{"formula": "C2N3Nb4Ta", "sg": "P-6m2, #187", "xc": "mBEEF", "mean density of states in a window of roughly ±0.2 eV centred on EF [states/eV per atom]": 0.413}
{"formula": "ordered Zn0.5Hg0.5Se0.25Te0.75", "sg": "P3m1, #156", "xc": "HISS", "calculated direct band gap [eV]": 0.666}
{"formula": "Ni4PdSc", "sg": "F-43m, #216", "case": "uniaxial [110] strain of +1.5%", "xc": "r2SCAN", "mean density of states in a window of roughly ±0.2 eV centred on EF [states/eV per atom]": 1.073, "energy difference ΔE with respect to the unstrained lattice [meV/atom]": 1.962, "σ (uniaxial, tension positive) [GPa]": 3.241}
{"formula": "CsS2Y", "sg": "R-3m, #166", "xc": "PET-OMat-S (machine-learned potential)", "heat of formation [eV per atom]": -1.86}
{"formula": "Ag2LiNbS4", "sg": "P-42m, #111", "xc": "r2SCAN", "CBM effective mass [m_0]": 1.35}
{"formula": "OPt4S2SeTe4", "sg": "Cm, #8", "xc": "r2SCAN+rVV10", "mean density of states in a window of roughly ±0.4 eV centred on EF [states/eV per atom]": 0.244, "frequency of the highest optical mode at Γ in the computed cell [cm-1]": 338.7, "mixing energy relative to Pt2SSeTe2 and Pt2SOTe2 in the P3m1 structure [meV/atom]": 19.16}
{"formula": "AsCsF6Rb2", "sg": "R3, #146", "xc": "SevenNet-0 (machine-learned potential)", "remark": "without LO-TO splitting", "highest phonon wavenumber at q = 0 (without LO–TO splitting) [cm-1]": 471}
{"formula": "Mo4N3", "sg": "Cmmm, #65", "xc": "PET-OMAD-S (machine-learned potential)", "lowest q = 0 optical phonon frequency ν_opt (minus sign if imaginary) [cm-1]": 191.0}
{"formula": "CsCl-type ruthenium monoaluminide", "measured": "bulk modulus 208 GPa", "xc": "PBEsol", "K0 [GPa]": 221}
{"formula": "LiSr2AuO4", "sg": "P4/mmm", "xc": "PBEsol", "second-order elastic constant C33 [GPa]": 163.8, "second-order elastic constant C44 [GPa]": 38.85, "polycrystalline Poisson's ratio ν (Hill average)": 0.277, "vL (polycrystal) [km/s]": 4.959, "vt (polycrystal) [km/s]": 2.753, "θD from the mean sound velocity [K]": 381.2}
{"formula": "Cd2MgS2Se", "sg": "I-4m2, #119", "xc": "PET-MAD-S 1.6 (machine-learned potential)", "isotropic average of the lattice thermal conductivity tensor at room temperature [W m⁻¹ K⁻¹]": 7.354, "lattice thermal conductivity perpendicular to the c axis at room temperature [W m⁻¹ K⁻¹]": 8.194, "mean phonon thermal conductivity κph at room temperature, excluding phonon-isotope scattering [W m⁻¹ K⁻¹]": 7.549}
{"formula": "rock-salt barium monoxide", "sg": "Fm-3m, #225", "measured": "band gap 4.2 eV (single crystal)", "xc": "HSE06", "calculated Eg [eV]": 3.28}
{"formula": "Al3Ga2O8", "sg": "C2/m, #12", "xc": "r2SCAN", "heat of formation [eV per atom]": -2.61}
{"formula": "hexagonal-diamond Ge", "sg": "P63/mmc", "case": "+3% uniaxial strain along [1-100]", "xc": "PET-MAD-S 1.6 (machine-learned potential)", "energy difference ΔE with respect to the unstrained lattice [meV/atom]": 6.180, "σ (uniaxial, tension positive) [GPa]": 2.927}
{"formula": "SeSr3Te2", "sg": "P-3m1, #164", "xc": "PBEsol on HSE06 bands with spin–orbit coupling", "μn (directional avg., T = 300 K) [cm² V⁻¹ s⁻¹]": 59.12, "300 K electron mobility parallel to the basal plane [cm² V⁻¹ s⁻¹]": 59.16, "μe along c at room temperature [cm² V⁻¹ s⁻¹]": 59.04, "hole mobility at room temperature averaged over x, y and z [cm² V⁻¹ s⁻¹]": 41.07, "hole mobility in the ab plane at room temperature [cm² V⁻¹ s⁻¹]": 49.00, "hole mobility along the c axis at room temperature [cm² V⁻¹ s⁻¹]": 25.21}
{"formula": "cubic cerium(IV) oxide", "case": "uniaxial [001] strain of -1.5%", "measured": "unstrained CeO2 (Fm-3m): volume 13.20 Å³/atom (diffraction)", "xc": "r2SCAN", "mean atomic volume [Å3/atom]": 13.3}
{"formula": "PdIn2SnBi", "sg": "P3m1", "xc": "optB88-vdW", "mean density of states in a window of roughly ±0.2 eV centred on EF [states/eV per atom]": 0.492}
{"formula": "Sr3MgIn2", "sg": "P4/mmm", "xc": "SG4", "mean density of states in a window of roughly ±0.2 eV centred on EF [states/eV per atom]": 0.663}
{"formula": "ordered In0.25Ga0.75P0.5Sb0.5", "sg": "P-4m2, #115", "xc": "PBEsol", "heat of formation [eV per atom]": -0.17}
{"formula": "ZrTi2CuO", "sg": "I4/mcm", "case": "on the lattice of ZrTi2PdO", "xc": "HSE06", "mean density of states in a window of roughly ±0.2 eV centred on EF [states/eV per atom]": 0.608}
{"formula": "SbYZr", "sg": "P4/nmm, #129", "xc": "r2SCAN+SOC", "mean density of states in a window of roughly ±0.4 eV centred on EF [states/eV per atom]": 0.767}
{"formula": "methane", "sg": "I-43m, #217", "case": "at 2 GPa", "xc": "rVV10", "remark": "doubtful: two programs disagree under rVV10", "mean atomic volume [Å3/atom]": 7.2}
{"formula": "diindium tritelluride", "sg": "I41md, #109", "measured": "In2Te3 (F-43m): volume 35.18 Å³/atom (diffraction)", "xc": "LDA", "mean atomic volume [Å3/atom]": 39.2}
{"formula": "rhombohedral perovskite lanthanum aluminum oxide", "case": "(0001) biaxial strain, ε = -1.5%", "measured": "unstrained LaAlO3 (pseudo-cubic perovskite, R-3c): a = 3.79 Å (single crystal, pseudo-cubic lattice parameter); unstrained LaAlO3 (rhombohedral perovskite, R-3c): density 6.51 g/cm³", "xc": "r2SCAN", "a-axis lattice constant [Å]": 5.288, "c [Å]": 13.20, "density ρ [g/cm3]": 6.668, "mean NN distance [Å]": 2.014, "minimum first-shell distance around O [Å]": 1.885, "distance from oxygen to the furthest atom in its first coordination sphere [Å]": 1.885}